First-principles data

We ran HSE06 on AlGaAg2Te4 (space group I-4, #82) and found that its computed direct band gap is 1.61 eV, its volumetric mass density is 5.54 g/cm³ and its energy relative to competing phases is 1 meV atom⁻¹. We ran r²SCAN on VSnO4 (space group I4_1md, #109) and found that its site magnetic moment (max.) is 0.82 μ_B, its saturation magnetization is 0.00 T and its FM stabilisation energy against the most favourable competing order is -2 meV per magnetic atom. We ran r2SCAN+rVV10 on Ir3Ni3Ti2 (space group Pmmm, #47) and found that its volumetric mass density is 13.72 g/cm³, its energy relative to competing phases is 13 meV atom⁻¹, its E_coh per atom is 6.54 eV per atom and its electronic density of states at the Fermi level N(E_F) is 0.53 per eV per atom. When GaAlN2 (space group P3m1) is calculated with r²SCAN, the Wulff shape flatness is 1, the largest {hkl} Wulff area fraction is 41 %, the area-averaged γ of the equilibrium crystal shape (ECS) is 2.39 J/m2 and the formation energy E_f of 5 nm NPs is -0.922 eV per atom. We ran the study of doping limits (r2SCAN+rVV10, against HSE06's band edges) on AgNa2P (space group Cmcm, #63) and found that its n-type Fermi-level limit below E_C is -0.65 eV, its p-type doping limit above the VBM is -0.38 eV and its larger of the n-type and p-type doping limits is -0.38 eV. We ran r²SCAN on FeGa7Al24N32 (space group Cm) (remark: the magnetic order is undecided) and found that its magnetic moment is 0.08 μB/atom. When Sn4FeMg (space group I4/mcm, #140) is calculated with r²SCAN, the incompressibility is 56 GPa. When Hf3GeO8 (space group I-42m) is calculated with an optimally tuned hybrid (PBE-based), the tuned short-range Hartree–Fock exchange fraction is 26.5 % and the WF spread Ω for the orbital used to tune the hybrid is 1.14 Å². When PtLaSr(010) (space group Pnma, #62) is calculated with r2SCAN+rVV10, the surface formation energy is 0.74 J/m2. We ran r²SCAN on Co7Mn2Er3(01-12) (space group R-3m, #166) and found that its surface formation energy is 1.83 J/m2. When Cd2Zr4O(001) (space group C2/m, #12) is calculated with r²SCAN, the surface formation energy is 1.41 J/m2. We ran r²SCAN on the (21-30) surface of Mg2Cu3Si (space group P63/mmc) and found that its surface formation energy is 1.52 J/m2. When Mg3Hg2Se5 (space group I-4m2) is calculated with derived from HSE06, and from the study of doping limits (r2SCAN+rVV10, against HSE06's band edges), the doping-limit window width is 1.52 eV. We ran HSE06 on TiSc2O5 (space group Cmc2_1, #36) and found that its minimum vertical separation between the two lowest conduction bands near the CBM (HSE06, up to 5 eV) is 0.00 eV. When brownmillerite-type AlMnCa2O5 is calculated with r²SCAN, the average volume per atom is 11.9 A^3/atom. Measurements on AlMnCa2O5 (Ima2) find a volume of 11.87 Å³/atom (diffraction). When Sn5S6 (space group C2/m, #12) is calculated with HSE06+D3, the magnetic moment is 0.00 μB/atom. When HgCo2Gd2 (space group Cmmm, #65) is calculated with r²SCAN, the magnetic moment is 2.54 μB/atom. We ran derived from HSE06, and from the study of doping limits (r2SCAN, against HSE06's band edges) on GaCuTeS (space group I2_12_12_1, #24) and found that its doping-limit window width is 1.02 eV. When Rh5Ac7(20-3) (space group C2/m, #12) is calculated with r²SCAN, the surface formation energy is 0.73 J/m2. We ran r²SCAN on Cr5S8 (space group C2/m, #12) and found that its volumetric mass density is 3.80 g/cm³, its energy relative to competing phases is 29 meV atom⁻¹, its E_coh per atom is 4.13 eV per atom and its electronic density of states at the Fermi level N(E_F) is 0.20 per eV per atom. When Mo3GdBaKO12 (space group C2, #5) is calculated with r²SCAN, the average volume per atom is 15.2 A^3/atom. We ran r²SCAN on SnBaLi2Te4 (space group I-42m, #121) and found that its average volume per atom is 34.1 A^3/atom. When CsCl-type FeV is calculated with r²SCAN, the site magnetic moment (max.) is 2.46 μ_B, the saturation magnetization is 0.37 T and the magnitude of the spin polarisation P at the Fermi energy is 33 %. Measurements on FeV (Pm-3m) find an ordered moment of 0.91 μB (for Fe, ordered alloy, average Fe moment) and a saturation moment per atom of 0.49 μB (CuZn type, 0 K, ordered state). We ran r²SCAN on MgLi2GeTe4 (space group I-42m, #121) and found that its incompressibility is 28 GPa.